First-principles data

Li₅OP in #123 by SCAN -> atomic volume 11.0 Å³ per atom
Br₃Cl₃Na₂Te in #8 by HSE12 -> atomic volume 32.2 Å³ per atom
Cd₆SeTe₅ in #8, under biaxial strain of +2.25% in the (010) plane by bond-order (force field) -> atomic volume 33.7 Å³ per atom
EuGe2-type barium disilicide by r2SCAN+D3(BJ) -> atomic volume 25.3 Å³ per atom [lab value: volume = 25.20 Å³/atom (diffraction)]
Ba₂H₂S in #164, at 4.5 gigapascals by LDA -> atomic volume 22.1 Å³ per atom
rhombohedral bismuth(III) selenide in #166, uniaxially strained by +1.2% along [112̄0] by optB88-vdW -> atomic volume 29.6 Å³ per atom [lab value: unstrained Bi2Se3 (R-3m): volume = 28.38 Å³/atom (diffraction)]
BaCaHgSb₂ in #36 by PBEsol -> atomic volume 31.8 Å³ per atom
Nb5Cr in Cmmm by PET-OMat-S (machine-learned potential) -> atomic volume 17.2 Å³ per atom
Rb2Li2MgZnSe4 in C222 by mBEEF -> atomic volume 25.8 Å³ per atom
Ag₂AlZn₂ in #139 by HSE06 -> atomic volume 16.4 Å³ per atom
CdHfF6 in Fm-3m, at 16 GPa by WC -> atomic volume 16.2 Å³ per atom
AuInZr in #216, under biaxial strain of -2.25% in the (111) plane by PBEsol -> atomic volume 21.4 Å³ per atom
In₆NP₃Sb₂ in #156 by PET-OMat-S (machine-learned potential) -> atomic volume 27.7 Å³ per atom
Ge₃Mg₂ in #58 by optB88-vdW -> atomic volume 21.2 Å³ per atom
K₂SnSrTe₄ in #121, uniaxially strained by -1.5% along [100] by SevenNet-0+D3(BJ) (machine-learned potential) -> atomic volume 33.7 Å³ per atom
Cs2BaCaZnSe4 in Cm, +2% biaxial strain in the (010) plane by BEEF-vdW -> atomic volume 39.4 Å³ per atom